Simulation summary

We ran PBE on AlCGaO (P3m1) and found that its V/N is 12.5 Å^3/atom. When Fe2CuPtNi4 (P2/m) (2 + 2 superlattice) is calculated with SevenNet-0 (machine-learned potential), the V/N is 11.8 Å^3/atom. When N2OSiZr (Cc) is calculated with r²SCAN, the V/N is 15.4 Å^3/atom. We ran r²SCAN on NaBiTe2 (I41/amd) and found that its V/N is 32.5 Å^3/atom. When Au2GeLu2Sn (P3m1) (1 + 1 superlattice) is calculated with LDA, the V/N is 20.2 Å^3/atom. In experiments on S2W (P63/mmc), the volume is 17.68 Å³/atom (diffraction). When S2W (P63/mmc) is calculated with LDA, the V/N is 17.1 Å^3/atom. When ordered Ga0.5Al0.5As (Pmc21) is calculated with PBEsol, the V/N is 23.0 Å^3/atom. When OsRu (P-3m1) (2 + 2 superlattice) is calculated with PW91, the V/N is 14.1 Å^3/atom. When HfN2Ti2Zr (P21) (2 + 2 superlattice) is calculated with PBE, the V/N is 14.2 Å^3/atom. When HgMg2PbSe4 (P3m1) (1 + 1 superlattice) is calculated with PBEsol, the V/N is 29.6 Å^3/atom. When AlCoCuV (P4mm) is calculated with PBEsol (remark: doubtful), the V/N is 11.9 Å^3/atom. Experimentally, BaCl2 (Fm-3m) has a volume of 32.95 Å³/atom (diffraction). When cubic BaCl2 is calculated with PBE, the V/N is 33.6 Å^3/atom. When TaAlAg2 (Pccm) (2 + 2 superlattice) is calculated with EAM (force field) (remark: doubtful: it relaxed to a cell whose proportions differ from the given one's by over 8%), the V/N is 18.3 Å^3/atom. We ran revPBE on CdMgSSe (I212121) (1 + 1 superlattice) and found that its V/N is 27.1 Å^3/atom. When TiVGe2Si2 (P2) (2 + 2 superlattice) is calculated with r²SCAN, the V/N is 14.2 Å^3/atom. We ran GFN1-xTB (tight binding) on AlGa4InP6 (P3m1) (1 + 1 superlattice) and found that its V/N is 22.7 Å^3/atom. When AlGaPSb (Pm) (2 + 2 superlattice) is calculated with PET-OMat-S (machine-learned potential), the V/N is 25.3 Å^3/atom. When Mo6SiGe (F4132) (2 + 2 superlattice) is calculated with PET-OMat-S (machine-learned potential), the V/N is 15.0 Å^3/atom. When AlAs4Ga2Sc (Pc) (2 + 2 superlattice) is calculated with PET-OMAD-S+D3(BJ) (machine-learned potential), the V/N is 23.4 Å^3/atom. When PbS4SnTa2 (P-6m2) (2 + 2 superlattice) is calculated with PET-MAD-S 1.6 (machine-learned potential), the V/N is 21.6 Å^3/atom. We ran PET-MAD-S 1.6 (machine-learned potential) on LaYCF (R-3m) (2 + 2 superlattice) and found that its V/N is 18.1 Å^3/atom. When K2PtSSe (Pmmm) (1 + 1 superlattice) is calculated with PBE, the V/N is 26.6 Å^3/atom. When Cs2Pb2Br3Cl3 (R-3m) (1 + 1 superlattice) is calculated with PET-OMat-S (machine-learned potential), the V/N is 40.5 Å^3/atom. When InGaAsP (Pm) (2 + 2 superlattice) is calculated with PBEsol, the V/N is 23.9 Å^3/atom.